Computed values

1. Ga7P6As (Imm2), [100] axis strained by +2%, remaining dimensions unchanged: GFN1-xTB (tight binding) energy difference ΔE with respect to the unstrained lattice 3.351 meV per atom, σ_uniaxial (tensile > 0) 2.316 GPa
2. Al3CoN (R3m): PET-OMat-S (machine-learned potential) atomic volume 13.0 Å³/atom
3. Ag2CuSn (P3m1), P = 2.5 GPa: DFT-LDA DOS within ~0.2 eV of EF 0.345 states/eV per atom
4. rhombohedral BiFeO3 (R3c): SCAN (remark: not the ground state) net magnetization 1.00 μB per atom [observed: BiFeO3 (perovskite): saturation moment per atom = 0.01 μB (in a saturating field, 5 K, weak ferromagnetism of canted antiferromagnet, epitaxial film, SQUID magnetometry)]
5. TiNi2Sn (Fm-3m): vdW-DF-C09 atomic volume 13.9 Å³/atom [observed: volume = 14.11 Å³/atom (diffraction)]
6. Cs2PbSe3 (C2/m), P = 1.5 GPa: GLLB-SC electron effective mass m* 0.76 mₑ
7. HFeSe2 (Pnnm): GGA-PBE net magnetization 0.23 μB per atom
8. MnFePd3Ni3 (Amm2): r2SCAN meta-GGA DOS within ~0.2 eV of EF 0.518 states/eV per atom, spin polarisation near the Fermi level -50.70 %, maximum local spin moment 3.899 μB
9. ordered Sn0.5Ge0.5S0.5Se0.5, free-standing 2D crystal, biaxial in-plane strain ε = +1%: HSEsol computed smallest valence-to-conduction band gap at the same k-point 1.655 eV
10. GdLaPd4 (F-43m), +2% (001) biaxial strain: DFT-LDA maximum local spin moment 6.856 μB
11. NiGe2 (P-3m1): GGA-PBEsol DOS within ~0.2 eV of EF 0.352 states/eV per atom
12. PbTiO3 (Amm2): DFT-LDA (remark: doubtful: it includes the strain energy of another functional's geometry) enthalpy of formation -2.58 eV/atom [observed: PbTiO3 (P4mm): formation enthalpy = -1194 kJ/mol (298 K, Kubaschewski's thermochemical tables)]
13. Sb3B5N8 (P3m1): PET-OMat-S (machine-learned potential) (remark: doubtful: it includes the strain energy of another functional's geometry) enthalpy of formation 0.16 eV/atom
14. NiAgIn (P3m1): LAK (remark: doubtful: it includes the strain energy of another functional's geometry) enthalpy of formation 0.16 eV/atom
15. PbSr3F8 (C2/m): PET-MAD-S 1.6 (machine-learned potential) enthalpy of formation -3.86 eV/atom
16. AuGaTe2 (R-3m), P = 4 GPa: GGA-PBE atomic volume 23.6 Å³/atom